Calculations on Cu$_{2}$SrTe$_{2}$ (space group I4/mmm) with MVS yield a calculated minimum direct energy gap of 1.026 eV.
Calculations on AgCl$_{5}$Li$_{4}$ (space group R3m) (under uniaxial strain of +2% in the [1-100] direction) with hybrid DFT (HSE06) yield a calculated minimum direct energy gap of 4.213 eV.
With GW (G₀W₀@r²SCAN), we obtain for B3 zinc oxide (under uniaxial strain of -2.4% in the [001] direction) a calculated minimum direct energy gap of 2.261 eV. Measurements on unstrained ZnO (zinc blende, F-43m) find a band gap of 3.27 eV.
With hybrid DFT (HSE06), we obtain for AgBiBr$_{2}$Cl$_{4}$Fr$_{2}$ (space group I4/mmm) a calculated minimum direct energy gap of 3.644 eV.
With HISS, we obtain for Ga$_{2}$GeO$_{5}$ (space group Cmcm) a calculated minimum direct energy gap of 6.161 eV.
With r²SCAN+D3(BJ), we obtain for SnS2 (space group Ibam) a calculated minimum direct energy gap of 2.482 eV. Experiment gives SnS2 (P-3m1) a smallest direct gap of 2.88 eV (optical measurement).
With HSE06+D3(BJ), we obtain for silicon phosphide (SiP) (space group P-3m1) a calculated minimum direct energy gap of 2.639 eV. Experimentally, SiP (Cmc21) has a band gap of 1.71 eV.
Calculations on Al$_{4}$As$_{3}$In$_{3}$P$_{4}$ (space group R3m) with hybrid DFT (HSE06) yield a calculated minimum direct energy gap of 1.708 eV.
Calculations on Cd$_{2}$HgS$_{6}$Zn$_{3}$ (space group P3m1) with DFT (r2SCAN) yield a calculated minimum direct energy gap of 1.279 eV.
With DFT (r2SCAN), we obtain for BGaInSb$_{3}$ (space group Cc) a calculated minimum direct energy gap of 0.638 eV.
With HISS, we obtain for magnesium pyrovanadate (Mg$_{2}$V$_{2}$O$_{7}$) (space group P-1) (under uniaxial strain of -0.8% in the [100] direction) a calculated minimum direct energy gap of 5.056 eV.
Calculations on BaSiTe3 (space group C2/m) with revM11 yield a calculated minimum direct energy gap of 6.104 eV.
Calculations on thortveitite (scandium disilicate) (space group C2/m) with hybrid DFT (HSE06) yield a calculated minimum direct energy gap of 6.580 eV.
With HISS, we obtain for Br$_{6}$Mo (space group P-31m) (under an applied pressure of 3 GPa) a calculated minimum direct energy gap of 0.700 eV.
With CAM-B3LYP, we obtain for Li$_{2}$Te$_{4}$ThZn (space group P2/m) a calculated minimum direct energy gap of 3.875 eV.
With r²SCAN50, we obtain for Al$_{2}$As$_{5}$BGa$_{2}$ (space group R3m) ((10-10) in-plane biaxial strain of +1.5%) a calculated minimum direct energy gap of 2.968 eV, an elastic strain energy of 5.712 meV/atom and an average in-plane normal stress (+ tensile, − compressive) of 2.924 GPa.
With r²SCANh, we obtain for AlN$_{2}$Sc (space group R-3m) a calculated minimum direct energy gap of 3.766 eV.
With DFT (r2SCAN), we obtain for BeCd3S2Se2 (space group R3m) (on the lattice of BeZn3S2Se2) a calculated minimum direct energy gap of 1.953 eV.
With HSE12s, we obtain for Al$_{3}$As$_{2}$InSb$_{2}$ (space group R3m) a calculated minimum direct energy gap of 1.125 eV.
Calculations on BaNa$_{4}$P$_{2}$ (space group R-3m) (using the Na$_{4}$RaP$_{2}$ cell parameters) with DD-r²SCANH yield a calculated minimum direct energy gap of 1.902 eV.
Calculations on tetragonal barium peroxide (+4.5% [001]/[110] shear strain) with DFT-PBEsol yield a calculated minimum direct energy gap of 2.101 eV.
With AM05, we obtain for BaS$_{2}$Zn (space group R-3m) a calculated minimum direct energy gap of 3.235 eV.
Calculations on AsCa$_{2}$I (space group R3m) with hybrid DFT (HSE06) yield a calculated minimum direct energy gap of 2.680 eV.
Calculations on YInGa2N4 (space group I-4) with DD-r²SCANH yield a calculated minimum direct energy gap of 2.913 eV.
With DD-r²SCANH, we obtain for baddeleyite-type NOTa ((001) in-plane biaxial strain of +2%) a calculated minimum direct energy gap of 3.339 eV. In experiments on unstrained NOTa (P21/c), the smallest direct gap is 2.67 eV (powder, optical).
Calculations on HfPtSe$_{6}$Sn (space group Cm) (using the TiSnPtSe$_{6}$ cell parameters) with optB86b-vdW yield a calculated minimum direct energy gap of 0.971 eV.
With DD-r²SCANH, we obtain for Ga$_{5}$P$_{4}$Sb (space group Imm2) ((100) in-plane biaxial strain of +0.5%) a calculated minimum direct energy gap of 1.489 eV.
With HLE17, we obtain for AgAuN$_{4}$Te$_{2}$ (space group P-1) (under uniaxial strain of +1.5% in the [010] direction) a calculated minimum direct energy gap of 0.787 eV.
With hybrid DFT (HSE06), we obtain for Na$_{2}$PdS$_{2}$ (space group Cmc2$_{1}$) a calculated minimum direct energy gap of 2.606 eV and a harmonic average of the effective mass of holes over crystal directions of 1.302 mₑ.
With DSH, we obtain for Rb2HgTe (space group Fm-3m) (on the lattice of K2HgTe) a calculated minimum direct energy gap of 2.987 eV.
Calculations on Al$_{5}$P$_{4}$Sb (space group R3m) with r²SCAN+D3(BJ) yield a calculated minimum direct energy gap of 1.188 eV.
Calculations on Cs2NaInBr6 (space group Fm-3m) with hybrid DFT (HSE06) yield a calculated minimum direct energy gap of 3.112 eV.